Simulation summary

compound & space group & system & method & remark & result & lab value \\
\hline
GeSiCSn & R3m & -2% uniaxial strain along [0001] & MACE-MPA-0 (machine-learned potential) & - & volume 18.7 Å³/atom & - \\
SnSiO4 & Ima2 & - & PBE & doubtful & hole mass (harmonic mean over directions) 1.784 m_e & - \\
Hf2SrPbO6 & Pmm2 & - & r2SCAN & - & volume 14.2 Å³/atom & - \\
CuSiN2 & Pna2_1 & at 2.5 GPa & PBE & - & net magnetic moment 0.20 μB/atom & - \\
CsCl-type AgSc & - & - & PBEsol & - & density of states within about 0.2 eV of the Fermi level 0.826 states/eV per atom; mean Fermi velocity 4.466 10⁵ m/s; melting point 1517 K & melting point = 1523 K (polycrystal, DTA on heating) \\
Ga2In3 & C2/m & - & MACE-MPA-0 (machine-learned potential) & doubtful & bulk modulus 40 GPa & - \\
SnRuSr2O6 & I4/m & +0.5% biaxial strain in the (100) plane & PBE & not the ground state & lattice constant c 8.236 Å; density 6.144 g/cm³; mean distance to the nearest neighbour 2.136 Å; shortest distance from Ru to its first shell of neighbours 1.993 Å; longest distance from Ru to its first shell of neighbours 2.040 Å; strain normal to the (100) plane -0.455 % & - \\
Cu & I4/mmm & - & EAM (force field) & - & volume 11.8 Å³/atom & Cu (Fm-3m): volume = 11.81 Å³/atom (diffraction) \\
PbFe2BaO6 & P4/mmm & -2.4% biaxial strain in the (001) plane & PBEsol & doubtful & energy relative to the unstrained cell 12.22 meV/atom & - \\
VNbS4 & P-6m2 & - & LDA & - & volume 17.2 Å³/atom & - \\
Suzuki phase MgLi6F8 & - & +1% biaxial strain in the (110) plane & PBEsol+D3 & doubtful & hole mass (harmonic mean over directions) 3.211 m_e & - \\
PdPtSi2 & Pmn2_1 & -3% biaxial strain in the (001) plane & LDA & - & lattice constant a 3.421 Å; lattice constant b 5.376 Å; lattice constant c 6.148 Å; density 10.51 g/cm³; mean distance to the nearest neighbour 2.397 Å; shortest distance from Pd to its first shell of neighbours 2.393 Å & - \\
Mg3CdO4 & P3m1 & - & PBE & - & mean electron effective mass 0.33 m_e & - \\
SbTe3 & R3m & at 4 GPa & PBE+D3 & - & density of states within about 0.2 eV of the Fermi level 0.606 states/eV per atom; mean Fermi velocity 8.004 10⁵ m/s & - \\
Zn2EuPAs & P3m1 & +3.6% shear strain between [11-20] and [1-100] & PBE & - & mean distance to the nearest neighbour 2.585 Å; shortest distance from As to its first shell of neighbours 2.511 Å; longest distance from As to its first shell of neighbours 2.630 Å & - \\
cubic BaTiO3 & Pm-3m & +1.5% shear strain between [110] and [001] & rigid-ion Morse (force field) & - & lowest optical phonon at the zone centre (negative if imaginary) 187.3 cm⁻¹ & - \\
GaIn2Sb3 & P3m1 & - & RPBE & - & bulk modulus 35 GPa & - \\
SnCo2Ag & Pmm2 & - & LDA & doubtful: it includes the strain energy of another functional's geometry & formation energy 0.22 eV/atom & - \\
MoWNb2 & P2/m & - & r2SCAN & - & volume 16.7 Å³/atom & - \\
indium nitride (InN) & Pa-3 & - & CHGNet 0.3.0 (machine-learned potential) & - & volume 15.1 Å³/atom & InN (P63mc): volume = 15.39 Å³/atom (diffraction) \\
WTiSSe3 & P3m1 & - & r2SCAN & doubtful: it includes the strain energy of another functional's geometry & formation energy -0.93 eV/atom & - \\
Hf2CaBaO6 & Pm & - & MACE-MPA-0 (machine-learned potential) & doubtful & shear modulus (Hill average) 54.31 GPa; Young's modulus (Hill average) 144.5 GPa; Poisson's ratio (Hill average) 0.330; longitudinal speed of sound in a polycrystal 5.453 km/s; transverse speed of sound in a polycrystal 2.745 km/s; elastic Debye temperature 375.6 K & - \\
potassium bromide (KBr) & F-43m & - & GW (G₀W₀@PBEsol) & - & theoretical smallest direct gap 7.252 eV & KBr (rock-salt, Fm-3m): band gap = 7.5 eV (approximate) \\
MoW3N4 & Pmm2 & - & PBE & - & density of states within about 0.2 eV of the Fermi level 0.517 states/eV per atom & - \\